First-principles data

ordered In0.5Al0.5P0.5Sb0.5 (Pmm2) by DFT-HSE06 -> theoretical E_gap 0.93 eV
ordered Na1.25Li0.75O (P-43m) by HSE06@PBE -> theoretical E_gap 4.26 eV
Li2GeO3 (Cc) by DFT-HSE06 -> theoretical E_gap 5.41 eV; vs observed: Li2GeO3 (Cmc21): optical gap 6.0 eV
AlAsO4 (aluminium arsenate) (I-4), under biaxial strain of +2% in the (001) plane by DD-r2SCANH -> theoretical E_gap 9.39 eV